Simulation summary

## YMn2Co2Ga2Ge2 (I4mm)
DFT (r2SCAN) results
ΔEf: -0.37 eV/atom

## monoclinic silver copper aluminum sulfide AgCuAl₂S₄ (Pc)
DFT (r2SCAN) results
incompressibility: 78 GPa

## trigonal aluminum carbide Al₃C (P3̄m1)
DFT (r2SCAN) results
ΔEf: 0.08 eV/atom

## Ho2CrO5 (C2/c)
r²SCAN+U results
remark: 4f levels left out
theoretical bandgap: 2.01 eV

## SrLa2CoO6 (P21/c)
r²SCAN+U results
ΔEf: -2.76 eV/atom

## orthorhombic barium cobalt niobium nitride BaCo₂NbN₃ (Pmc2₁)
DFT (r2SCAN) results
remark: the magnetic order is undecided
magnetization M: 0.43 μB per atom

## monoclinic chromium iridium silicide CrIrSi₂ (P2₁/c), spin-paired calculation
DFT (r2SCAN) results
ρ: 9.45 g/cc
energy of cohesion: 5.35 eV/atom
D(EF): 0.621 per eV per atom

## V9GaSn2 (P-3c1)
DFT (r2SCAN) results
ρ: 6.96 g/cc
formation energy ΔEcp relative to the most competing phases: 13 meV per atom
energy of cohesion: 4.46 eV/atom
D(EF): 0.72 per eV per atom

## orthorhombic beryllium indium oxide BeIn₂O₄ (Pnma), spin-paired calculation
r²SCAN+U results
theoretical Eg^dir: 2.59 eV

## α-cristobalite SiO2 (P41212)
PBE0 results
theoretical bandgap: 8.17 eV
experiment: SiO2 (quartz, P3121): band gap = 9.0 eV (approximate)

## monoclinic magnesium iridium oxide Mg₂IrO₄ (C2/m)
DFT (r2SCAN) results
ΔEf: -2.06 eV/atom

## trigonal scandium indium nitride ScIn₂N₃ (P3m1)
DFT (r2SCAN) results
volume per atom: 14.1 Å^3/atom

## Cr2GeC MAX phase (P63/mmc)
DFT (PBEsol) results
volume per atom: 10.8 Å^3/atom

## trigonal nickel silicide NiSi₅(101̄2) surface (P3̄m1), spin-paired calculation
DFT (r2SCAN) results
E_surf: 1.51 J/m2

## La2NbO4 (I-42m)
DFT (r2SCAN) results
ρ: 6.24 g/cc
formation energy ΔEcp relative to the most competing phases: 453 meV per atom
energy of cohesion: 6.51 eV/atom

## Cr2ZrGeS6 (Fdd2)
hybrid DFT (HSE06) results
theoretical bandgap: 1.02 eV

## AlMoO3(PO4) (R3)
r²SCAN+rVV10 results
volume per atom: 14.5 Å^3/atom

## trigonal Bi₂AsSe₃ (P3̄m1)
r²SCAN+D4 results
ρ: 7.25 g/cc
formation energy ΔEcp relative to the most competing phases: 46 meV per atom
D(EF): 0.05 per eV per atom

## CaZrSe3 (Pnma)
DFT (r2SCAN) results
ΔEf: -1.84 eV/atom

## trigonal Co-Ag-Sn compound CoAg₆Sn (P3)
DFT (r2SCAN) results
volume per atom: 17.2 Å^3/atom

## NiGaSbS4 (P3m1)
r²SCAN+rVV10 results
ρ: 4.44 g/cc
formation energy ΔEcp relative to the most competing phases: 53 meV per atom
energy of cohesion: 3.80 eV/atom

## hexagonal niobium iron boride NbFeB (P6̄2m)
PBEsol+DMFT at 600 K with a fixed double counting, paramagnetic results
Eg (DMFT, paramagnetic): 0.0 eV
DMFT mass enhancement: 1.63
DMFT Sommerfeld coefficient per mole of formula units: 7.1 mJ/(mol K²)
largest unscreened (instantaneous) local moment along one axis within DMFT: 1.81 μ_B
maximum single-axis long-lived local moment of the paramagnetic phase from DMFT: 0.51 μ_B

## monoclinic iron tantalum telluride FeTa₂Te₆ (C2/m)
r²SCAN+rVV10 results
ρ: 8.08 g/cc
formation energy ΔEcp relative to the most competing phases: 17 meV per atom
D(EF): 0.24 per eV per atom

## monoclinic strontium scandium antimonide Sr₃Sc₃Sb₄ (P2₁/m)
DFT (r2SCAN) results
remark: the magnetic order is undecided
magnetization M: 0.10 μB per atom

## tetragonal scandium rhodium germanide ScRh₃Ge (P4/nmm)
DFT (r2SCAN) results
volume per atom: 15.7 Å^3/atom

## tetragonal sodium calcium manganese silicide NaCa₃Mn₈Si₈(1 1 3) surface (P4/mmm)
DFT (PBEsol) results
E_surf: 1.49 J/m2

## monoclinic niobium bismuth antimonide NbBi₂Sb (Cm)
r²SCAN+rVV10 results
ΔEf: -0.01 eV/atom

## Nb8Fe15Ru (R-3m)
DFT (PBEsol) results
theoretical bandgap: 0.00 eV

## monoclinic copper gallium rhodium sulfide CuGa₂RhS₅ (Pm)
r²SCAN+rVV10 results
ρ: 4.54 g/cc
formation energy ΔEcp relative to the most competing phases: 0 meV per atom
energy of cohesion: 4.21 eV/atom

## chalcopyrite InLiSe₂
G0W0 with the Wannier-Mott model (from r²SCAN) results
remark: with the binding by the Wannier-Mott model
theoretical G0W0+BSE optical gap: 3.04 eV
experiment: InLiSe2 (Pna21): band gap = 2.83 eV (300 K, UV-vis-NIR transmission)

## tetragonal scandium ruthenium germanide ScRu₃Ge (P4/nmm)
DFT (r2SCAN) results
ΔEf: -0.40 eV/atom

## monoclinic bismuth molybdenum sulfide BiMoS₃ (P2₁/c)
r²SCAN+rVV10 results
volume per atom: 20.3 Å^3/atom